Simulation summary

compound	space group	theory	result	lab value
monoclinic AgGdCaS₃	C2/m, monoclinic	r2SCAN+rVV10	volume 22.1 Å³/atom	-
rhombohedral TiCu₂Cl₆	R3̄, rhombohedral	HSE06	volume 26.4 Å³/atom	-
tetragonal BaK₂As₂	P4₂/mnm, tetragonal	r2SCAN+rVV10	formation energy -0.76 eV/atom	-
cubic Ni₆FeMgC	F4̄3m, cubic	r2SCAN	density 7.64 g/cm³; energy above competing phases 81 meV/atom; cohesive energy 4.72 eV/atom; states at Fermi level 0.65 per eV per atom	-
orthorhombic ScSrAgTe₃	Cmcm, orthorhombic	r2SCAN+rVV10	formation energy -1.28 eV/atom	-
Na3TaS4	R3c	PBE	shear modulus 7.8 GPa; Young's modulus 20 GPa	-
hexagonal cesium auride (CsAu)	P6₃/mmc, hexagonal	PBE	volume 63.1 Å³/atom	CsAu (Pm-3m): volume = 38.60 Å³/atom (293 K, diffraction)
Rb3NiO2(O2)2	P-1	r2SCAN+U	volume 20.0 Å³/atom	-
rhombohedral ScGd₄N₅	R3̄m, rhombohedral	r2SCAN	bulk modulus 166 GPa	-
orthorhombic calcium manganite (CaMnO₃)	Pnma, orthorhombic	a study of an altermagnet's splitting in HSE06 (with r2SCAN+U's k-mesh correction)	mean altermagnetic splitting in HSE06 0.023 eV	-
LuZnScTe4	C2/m	r2SCAN+rVV10	net magnetic moment 0.00 μB/atom	-
melilite-type Be₂LiNa₂F₇	-	r2SCAN	electronic permittivity by r2SCAN 1.76	-
rhombohedral ZrAl₃MgN₅	R3m, rhombohedral	HSE06	theoretical band gap 2.71 eV	-
hexagonal RhFe₂Ba₃O₉	P6₃mc, hexagonal	r2SCANh	theoretical band gap 0.45 eV	-
Cs2HgPt2Se4	Fmmm	r2SCAN	volume 31.8 Å³/atom	-
NiBeP	Pnma	r2SCAN	volume 11.4 Å³/atom	-
InIrS	Pmn21	r2SCAN	density 10.20 g/cm³; cohesive energy 4.52 eV/atom; states at Fermi level 0.10 per eV per atom	-
Ba5Pb11F32	Pm	PBE0	net magnetic moment 0.00 μB/atom	-
rhombohedral AlAuS₂	R3̄m, rhombohedral	HSE06	theoretical least direct gap 3.05 eV	-
tetragonal Os₄CeB₄	P4₂/n, tetragonal	r2SCAN	density 13.76 g/cm³; energy above competing phases -52 meV/atom; cohesive energy 7.27 eV/atom; states at Fermi level 0.07 per eV per atom	-
monoclinic Mo₃Nb₂O₁₄	Cm, monoclinic	r2SCAN+U	net magnetic moment 0.00 μB/atom	-
rhombohedral MgNaCl₃	R3̄, rhombohedral	HSE06	theoretical least direct gap 6.78 eV	-
tetragonal AlKSi₂O₆	I4₁, tetragonal	r2SCAN0	volume 14.4 Å³/atom	AlKSi2O6 (I41/a): volume = 14.43 Å³/atom (diffraction)
MgZn2P2	P-3m1	r2SCAN+rVV10	theoretical band gap 0.92 eV	-
cubic cobalt antimony sulfide (CoSbS)	P2₁3, cubic	r2SCAN	electronic permittivity by r2SCAN 20.73	-
BiCd2VO6	Cmc21	r2SCAN	net magnetic moment 0.00 μB/atom	-
cubic TaTlO₃	Pm3̄m, cubic	r2SCANh	formation energy -2.38 eV/atom	-
tetragonal Zn₄Co₁₂C₃	P4/mmm, tetragonal	r2SCAN	largest atomic moment 2.12 μB; magnetisation 0.38 T; size of the spin polarisation at Fermi level 67 %; lead of parallel spins over the best other order -18 meV per magnetic atom	-
monoclinic Ni₂O₃H	C2/m, monoclinic	r2SCAN+U	density 5.20 g/cm³; energy above competing phases 1 meV/atom	-
trigonal GST	-	r2SCAN+rVV10	volume 30.2 Å³/atom	-
ScBN2	I-42d	r2SCAN	formation energy -1.28 eV/atom	-
Ca2BN2(N3)	I-4m2	r2SCAN	net magnetic moment 0.00 μB/atom	-